- WNiP [P-62m]: r2SCAN meta-GGA volume 12 Å3/atom
- YBiIrO5 [P4/nmm, tetragonal]: r²SCAN+rVV10 volume 14 Å3/atom
- MnPd7 [Fm-3m, cubic]: r2SCAN meta-GGA volume 15 Å3/atom
- FeScTaO5 [Cmc21, orthorhombic]: r²SCAN+U volume 13 Å3/atom
- MnRuAs [P4/nmm, tetragonal]: r2SCAN meta-GGA volume 16 Å3/atom; vs expt.: MnRuAs (P-62m): volume = 14.76 Å³/atom (diffraction)
- Sc2Mg3Co3 [P-3m1, trigonal]: r2SCAN meta-GGA volume 18 Å3/atom
- NiGa2ZrN4 [P3m1]: r2SCAN meta-GGA volume 11 Å3/atom
- Ca7Ni20H23 [I4/mmm, tetragonal]: DFT (PBEsol) volume 9 Å3/atom
- BaGeO2(SO4) [P-1]: r2SCAN meta-GGA volume 15 Å3/atom
- LiYZr2N4 [R-3m, rhombohedral]: r²SCAN+rVV10 volume 12 Å3/atom
- TlBiO4 [Fdd2, orthorhombic]: r2SCAN meta-GGA volume 14 Å3/atom
- VSb2 [I4/mcm]: r2SCAN meta-GGA volume 21 Å3/atom; vs expt.: volume = 20.18 Å³/atom (293 K, diffraction)
- BaTi2Se5 [P21/m, monoclinic]: r2SCAN meta-GGA volume 26 Å3/atom
- YZn2MoO6 [Pca21, orthorhombic]: r2SCAN meta-GGA volume 12 Å3/atom
- WO3 (tungstic oxide) [P6mm, hexagonal]: r²SCAN+U volume 15 Å3/atom; vs expt.: WO3 (P21/c): volume = 13.22 Å³/atom (diffraction)
- CaCuAs [P63/mmc, hexagonal]: r2SCAN meta-GGA volume 20 Å3/atom